r2SCAN+U gives Al2MnGeO6 [R3] a volume of 9.3 Å³/atom.
HSE predicts that Ga2HgS2 [P-6m2] has a calculated band gap of 1.56 eV.
r2SCAN+rVV10 gives TaOF3 [Immm] a density of 6.72 g/cm³, an energy above competing phases of 105 meV/atom and a cohesive energy of 6.11 eV/atom.
r²SCAN predicts that Hf2CCl2 [P-3m1] has a least plasma energy over polarisations of 0.23 eV, a ratio of the second-greatest to the greatest of the three principal plasma energies of 1, a share of sunlight that a flat surface absorbs of 50 %, a transmittance of daylight through a film 200 nm thick of 5 %, a plasmonic quality −ε1/ε2 at 555 nm of 0.00 and a reflectance at 555 nm of 41 %.
HSE gives Li2Ta2TeSe3 [P3m1] a calculated band gap of 0.98 eV.
r²SCAN predicts that HfSiO4 [I41/amd] (temperature: 300) has a lattice thermal conductivity in its best direction at 300 K by the Boltzmann equation in r2SCAN of 22.20 W/(m K), a mean lattice thermal conductivity with one isotope of each element at 300 K by the Boltzmann equation in r2SCAN of 20.43 W/(m K), a share of the heat-carrying phonons' scattering that is by four-phonon collisions at 300 K by the Boltzmann equation in r2SCAN of 3.3 %, a free path beyond which half of the heat is carried at 300 K by the Boltzmann equation in r2SCAN of 89.1 nm, a lattice thermal conductivity along a at 300 K by the Boltzmann equation in r2SCAN of 19.33 W/(m K) and a lattice thermal conductivity along b at 300 K by the Boltzmann equation in r2SCAN of 19.33 W/(m K). In experiments on it, the thermal conductivity is 11 W/(m K) (polycrystal, 295 K).
an index that was given by hand gives Bi2O2Se [I4/mmm] (gap: HSE06, wavelength: 248, period: 100, width: 30, height: 150) (remark: with an index that was given by hand) a wire-grid transmittance at 248 nm of 41 %, a film's refractive index n at 248 nm of 2.78 and a film's extinction coefficient k at 248 nm of 1.59.
r2SCAN+rVV10 predicts that ZnCdMgAs2 [I41/acd] has an energy of formation of -0.37 eV/atom.
HSE gives CdCu2SiTeSe3 [Cm] a volume of 24.1 Å³/atom.
r²SCAN predicts that Be8Ni4Si [I4/m] has a net moment of 0.00 μB/atom.
AMSET without the carriers' screening of phonons (r2SCAN's bands fitted to HSE06's, with spin-orbit coupling) gives TiCu2BaTe4 [P3121] (temperature: 600, bands: hse06, carriers: electrons, doping: 19) a Seebeck coefficient with 10¹⁹ electrons per cm³ at 600 K by AMSET of -469 μV/K, a peak power factor with electrons at 600 K by AMSET of 4.5 μW/(cm K²), a peak power factor with electrons at 600 K by AMSET along the best axis of 6.4 μW/(cm K²), a ratio of the best axis's peak power factor with electrons at 600 K by AMSET to the worst axis's at that doping of 6.1 and a peak figure of merit with electrons at 600 K for an assumed lattice of 0.26.
r²SCAN predicts that Ta9Fe21Al10 [P4/mmm] (remark: the magnetic order is undecided) has a largest atomic moment of 2.69 μB, a magnetisation of 0.20 T, a size of the spin polarisation at Fermi level of 41 % and a lead of parallel spins over the best other order of 0.0 meV per magnetic atom.
strained cells' stresses (r2SCAN) predicts that TlCuS [P4/nmm] (temperature: 900, bands: hse06, carriers: electrons, doping: 19) has a longitudinal modulus, as AMSET was given it of 39 GPa.
r2SCAN+rVV10 predicts that Hg2MgCs2Te4 [C2/c] has a net moment of 0.00 μB/atom.
r²SCAN gives Mg3Bi2 [Ia-3] a volume of 31.4 Å³/atom.
r2SCAN+U gives NiPbNa2O4 [C2/c] a largest atomic moment of 1.70 μB, a magnetisation of 0.00 T and a lead of parallel spins over the best other order of -1 meV per magnetic atom.
r²SCAN gives Cu2PdTe(001) [I4/mmm] a surface energy of 0.07 J/m2.
r2SCAN+rVV10 predicts that Nb2SnTe4 [P21/c] has a bulk modulus of 38 GPa.
HSEsol predicts that K2V4O13Te [P1] has a calculated least direct gap of 3.98 eV, a density of 2.83 g/cm³ and an energy above competing phases of 46 meV/atom.
r2SCAN+rVV10 predicts that Ga2MgSe2Br2 [R-3m] (temperature: 300) has a lattice thermal conductivity in r2SCAN with dispersion forces at 300 K in the best direction of 10.4 W/(m K), a mean lattice thermal conductivity with one isotope of each element at 300 K by the Boltzmann equation in r2SCAN of 7.33 W/(m K), a share of the heat-carrying phonons' scattering that is by four-phonon collisions at 300 K by the Boltzmann equation in r2SCAN of 10.0 %, a free path beyond which half of the heat is carried at 300 K by the Boltzmann equation in r2SCAN of 38.9 nm, a lattice thermal conductivity along a at 300 K by the Boltzmann equation in r2SCAN of 10.35 W/(m K) and a lattice thermal conductivity along b at 300 K by the Boltzmann equation in r2SCAN of 10.35 W/(m K).
r2SCANh predicts that Ca6GeO8 [Fm-3m] has a static permittivity of 11.1.
HSE predicts that Th3PoO8 [R-3m] has a net moment of 0.00 μB/atom.
phonons alone in PBEsol, with the spins held in order, at 300 K predicts that Co5Mn4Li3Sb4 [P-43m] has a phonon-limited resistivity at 300 K of 23.47 μΩ cm and a phonon-limited mean free path of electrons at 300 K of 9.4 nm.
r2SCAN+rVV10 gives NiPtS2Cl2 [P2/m] a calculated band gap of 0.76 eV.
r2SCAN with independent particles and HSE06's gap, where absorption reaches 1 per μm gives K2Ti2O5 [C2/m] (gap: HSE06, wavelength: 589, thickness: 500) a photon energy at which absorption reaches 1 per μm of 5.10 eV.
PBEsol, with the gap widened to HSE06's gives N2S4O2 [P-1] an electronic permittivity with the gap widened to HSE06's of 3.5 and a static permittivity with the gap widened to HSE06's of 4.5.
r2SCAN+U gives VBiO3 [P21/c] (remark: with spin-orbit coupling) an energy above competing phases of 87 meV/atom.
r2SCAN+U predicts that VPt2O6 [C2/m] (temperature: 300, grain: 50) has a share of the heat-carrying phonons' scattering that is by four-phonon collisions at 300 K by the Boltzmann equation in r2SCAN+U of 2.6 %, a free path beyond which half of the heat is carried at 300 K by the Boltzmann equation in r2SCAN+U of 197.7 nm and a share of the lattice thermal conductivity in r2SCAN+U at 300 K that is left in grains of 50 nm of 26 %.
r²SCAN gives Cs2Au3Br [P-3m1] a width of the clear window above the lowest plasmon of 0.00 eV, a width of the hyperbolic range of photon energy of 1.69 eV, a chroma C* of 13, a lightness L* of 65, a redness a* of 10 and a yellowness b* of 8.
r²SCAN gives the (11-1) surface of GaAlP2 [Cm] a surface energy of 0.78 J/m2.
r2SCAN+U predicts that V4Nb2O9 [Pbcn] has a calculated Kane energy of the transition across the least direct gap of 0.03 eV, a calculated height of the onset of absorption above the band gap of 0.02 eV, a birefringence at 589 nm of 0.071 and a refractive index at 589 nm of 2.39.
GGA-PBEsol predicts that AlSc4B4N3 [R-3m] has a net moment of 0.00 μB/atom.